{"formula": "Na2LiBiO4", "sg": "Fmmm", "xc": "r2SCAN meta-GGA", "calculated band gap [eV]": 1.33}
{"formula": "tetragonal Hf3CN2", "sg": "P4/mmm", "case": "neutral vacant N site (site 1 of 3), 48-atom simulation cell, with respect to the elemental phases", "xc": "SG4", "remark": "doubtful: it includes the strain energy of another functional's geometry", "defect formation energy [eV]": 3.69}
{"formula": "tetragonal Zn4CuMg5", "sg": "P4/mmm", "case": "neutral vacant Mg site (site 3 of 3), 40-atom simulation cell, with respect to the elemental phases", "xc": "HSE06 hybrid DFT", "remark": "doubtful: it includes the strain energy of another functional's geometry", "defect formation energy [eV]": 0.73}
{"formula": "monoclinic ZrHf6N7", "sg": "C2/m", "case": "neutral Zr antisite on the Hf site (site 3 of 3), supercell of 42 atoms", "xc": "r2SCAN meta-GGA", "mean outward shift of the defect site's first shell of neighbours [Å]": 0.041, "largest shift of a host atom [Å]": 0.043}
{"formula": "triclinic Cu3Ag3P2S8", "sg": "P1", "case": "Pb-for-Ag substitution (site 3 of 3), 1-in-6 replacement", "xc": "HSE06 hybrid DFT", "lattice constant a [Å]": 6.348, "lattice constant b [Å]": 6.352, "lattice constant c [Å]": 7.989, "mean distance from the doped site to its 4 nearest neighbours [Å]": 2.881, "change in volume per atom [%]": 2.606}
{"formula": "tetragonal platinum (Pt)", "sg": "I4/mmm", "case": "Be substitutional, 1-in-36 replacement", "xc": "HSE06 hybrid DFT", "density of states within about 0.4 eV of the Fermi level [states/eV per atom]": 1.053}
{"formula": "cubic WCaRa2O6", "sg": "Fm-3m", "xc": "PET-MAD-S 1.6 (machine-learned potential)", "lowest optical phonon at the zone centre (negative if imaginary) [cm⁻¹]": -169.0}
{"formula": "hexagonal Ga4YbMg", "sg": "P-6m2", "case": "Ca-for-Yb substitution, 1-in-6 replacement", "xc": "r2SCAN meta-GGA", "remark": "doubtful", "density of states within about 0.4 eV of the Fermi level [states/eV per atom]": 0.913}
{"formula": "In3B2As4Sb", "sg": "P1", "case": "Se substituting for As (site 2 of 4), 1 in 16", "xc": "r2SCAN meta-GGA", "lattice constant a [Å]": 3.974, "lattice constant b [Å]": 5.624, "lattice constant c [Å]": 10.80, "mean distance from the doped site to its 4 nearest neighbours [Å]": 2.684, "change in volume per atom [%]": 0.419}
{"formula": "cubic ScBa2SbO6", "sg": "Fm-3m", "case": "Sn-for-Sb substitution, 1-in-4 replacement", "xc": "DFT (PBEsol)", "calculated widest gap near the Fermi level [eV]": 3.510, "calculated gap between filled and empty levels [eV]": 0.000, "observed": "undoped ScBa2SbO6 (Fm-3m): band gap = 4.2 eV (powder, diffuse reflectance)"}
{"formula": "Tl3Yb", "case": "thin (111)-oriented layer, roughly 8 Å in thickness, outermost Tl sites occupied by Pt", "xc": "MVS", "remark": "doubtful", "work function [eV]": 3.68}
{"formula": "trigonal LaGeI", "sg": "P-3m1", "xc": "r²SCAN+D3(BJ)-ATM+SOC", "density of states within about 0.2 eV of the Fermi level [states/eV per atom]": 0.316}
{"formula": "hexagonal SnAsSe3", "sg": "P6_3mc", "case": "2D slab, 1L", "xc": "MS-PBEl", "remark": "doubtful: it includes the strain energy of another functional's geometry", "energy of formation [eV per atom]": -0.16}
{"formula": "triclinic ZnMg4STeSe3", "sg": "P1", "xc": "SevenNet-l3i5 (machine-learned potential)", "volume [Å³ per atom]": 26.8}
{"formula": "PtNiSb4", "sg": "P2/m", "xc": "DFT (PBEsol)", "lowest optical phonon at the zone centre (negative if imaginary) [cm⁻¹]": 82.05}
{"formula": "monoclinic AlCu2Ni6Ca3", "sg": "C2/m", "case": "neutral vacant Cu site, 36-atom simulation cell, with respect to the elemental phases", "xc": "r2SCAN meta-GGA", "defect formation energy [eV]": 1.13}
{"formula": "monoclinic PdGeS4", "sg": "P2/m", "xc": "HSE06+D3", "calculated band gap [eV]": 1.20}
{"formula": "orthorhombic Y2CaTe3", "sg": "Immm", "case": "(010) surface, 12.2 Å thick", "xc": "r2SCAN meta-GGA", "work function [eV]": 2.79}
{"formula": "monoclinic Sn4Zr2S5ClSe6", "sg": "Pm", "case": "pair in the close arrangement", "xc": "r²SCAN+D3(BJ)-ATM", "interaction energy of the pair (negative for attraction) [eV]": 0.066}
{"formula": "monoclinic Pb3MgS3Se", "sg": "Cm", "case": "(010) surface, 6.1 Å thick", "xc": "DFT (PBEsol)", "electron affinity [eV]": 4.15}
{"formula": "hexagonal Au2InSb", "sg": "P-6m2", "case": "neutral Au antisite on the In site, supercell of 32 atoms", "xc": "WC", "density of states within about 0.4 eV of the Fermi level [states/eV per atom]": 0.320}
{"formula": "monoclinic CaOCl", "sg": "C2/m", "case": "2D slab, 1L", "xc": "vdW-DF-C09", "hole mass (harmonic mean over directions) [m_e]": 1.701}
{"formula": "tetragonal Ga2AgAsSe2", "sg": "I-4m2", "case": "(100) surface, 4.0 Å thick", "xc": "r2SCAN meta-GGA", "ionization potential [eV]": 4.54}
{"formula": "V4N3", "sg": "I4/mmm", "case": "(100) surface, 8.1 Å film", "xc": "r2SCAN meta-GGA", "calculated band gap [eV]": 0.00}